intermetallic Ta5NbMo6 (Immm, orthorhombic) (under biaxial strain of -4.5% in the (100) plane) was studied in MACE-MPA-0 (machine-learned potential), where its energy difference ΔE with respect to the unstrained lattice equals 84.97 meV atom⁻¹ and its average in-plane normal stress (+ tensile, − compressive) equals -20.25 GPa.

GeAt2 (P63mc) was studied in GAM, where its electron effective mass equals 0.18 m₀.

Within sX-LDA, AgAlSe2O8 (C2/m, monoclinic) (at p = 6 GPa) is found to have a calculated direct band gap of 4.503 eV.

Within SevenNet-0 (machine-learned potential), intermetallic Ta6V2Pd (Immm, orthorhombic) (remark: doubtful: it relaxed to a cell whose proportions differ from the given one's by over 8%) is found to have an average volume per atom of 17.1 Å3/atom.

Within HSE06+D3(BJ), nevskite (bismuth monoselenide) (remark: doubtful: the k-points may have missed a band edge, or a crossing of bands) is found to have a calculated band gap Eg of 0.16 eV.

the hafnium niobium oxide Hf3NbO8 (Cmmm, orthorhombic) (uniaxial strain ε = -1% along [001]) was studied in r2SCAN, where its energy difference ΔE with respect to the unstrained lattice equals 0.615 meV atom⁻¹ and its σ (uniaxial, tension positive) equals -1.988 GPa.

Within PBEsol, the lithium magnesium yttrium sulfide Li2MgY3S6 (C2/m, monoclinic) is found to have a compression modulus of 65 GPa.

the niobium chromium germanide Nb3Cr3Ge2 (R32, rhombohedral) was studied in PET-OMat-S (machine-learned potential), where its compression modulus equals 185 GPa.

intermetallic Ta4Mn (I4/m, tetragonal) (cell parameters taken from Ta4Mo) was studied in optB86b-vdW, where its density of electronic states g(E) within roughly 0.2 eV on either side of the Fermi level equals 0.938 states/eV per atom.

Ni6CuGe (P-6m2) (+3% uniaxial strain along [1-100]) was studied in MACE-MPA-0 (machine-learned potential), where its average volume per atom equals 11.4 Å3/atom.

Within r2SCAN, intermetallic Fe3Co3Ni2 (Immm, orthorhombic) is found to have an average volume per atom of 11.2 Å3/atom.

Within WC, Cu3Au-type Ni3In (ferromagnetic order) is found to have a density of electronic states g(E) within roughly 0.4 eV on either side of the Fermi level of 1.182 states/eV per atom, a spin polarisation near the Fermi level of -24.54 % and a maximum site-projected spin moment of 0.228 Bohr magnetons.

Within PBEsol, intermetallic NbSn2 (Fddd, orthorhombic) is found to have an average volume per atom of 21.9 Å3/atom. In experiments on it, the volume is 22.12 Å³/atom (diffraction).

Within HSE06, ZnGeO3 (zinc metagermanate) (R32, rhombohedral) is found to have a calculated band gap Eg of 3.69 eV.

In3BP4 (Amm2, orthorhombic) was studied in r2SCAN, where its ΔHf equals -0.10 eV atom⁻¹.

Within PET-OMat-S (machine-learned potential), Ba2RuFeO6 (P4/mmm) (P4/mmm order with 67% unlike pairs) is found to have a relative energy vs. Fm-3m ordering of 21.45 meV atom⁻¹.

Within rev-vdW-DF2, 1T-TaTe2 (P-3m1) is found to have a density of electronic states g(E) within roughly 0.2 eV on either side of the Fermi level of 0.614 states/eV per atom and an avg. Fermi velocity vF of 5.053 10⁵ m/s.

Within TPSS, layered LiNiO2 (R-3m) is found to have a density of electronic states g(E) within roughly 0.2 eV on either side of the Fermi level of 0.559 states/eV per atom, an avg. Fermi velocity vF of 1.722 10⁵ m/s, a spin polarisation near the Fermi level of 100 % and a maximum site-projected spin moment of 0.819 Bohr magnetons.

Cs2SnBrCl3I2 (Cm, monoclinic) was studied in r2SCAN, where its relative energy vs. Fmm2 ordering equals 3.784 meV atom⁻¹.

Sb2B2P3As (P3m1) was studied in rSCAN, where its average volume per atom equals 18.5 Å3/atom.

Within MS-PBEl, the hafnium chromium niobium carbide HfCrNb2C4 (C2/m, monoclinic) (AFM stacking of FM (110) layers) is found to have a magnetic moment per atom of 0.00 μB/atom.

Within HISS, Ti3SbO2 (P-3m1, trigonal) (at p = 9 GPa) is found to have a density of electronic states g(E) within roughly 0.2 eV on either side of the Fermi level of 0.470 states/eV per atom.

Within PET-OMat-S (machine-learned potential), intermetallic Mg4In3Cd (P4/mmm, tetragonal) (remark: doubtful: it relaxed to a cell whose proportions differ from the given one's by over 8%) is found to have a min. optical phonon freq. at Γ (imag. as negative) of 31.39 cm^-1.

Within rev-vdW-DF2, Al2B2N3As (Imm2) is found to have a hole eff. mass (directional harmonic avg.) of 0.503 m₀.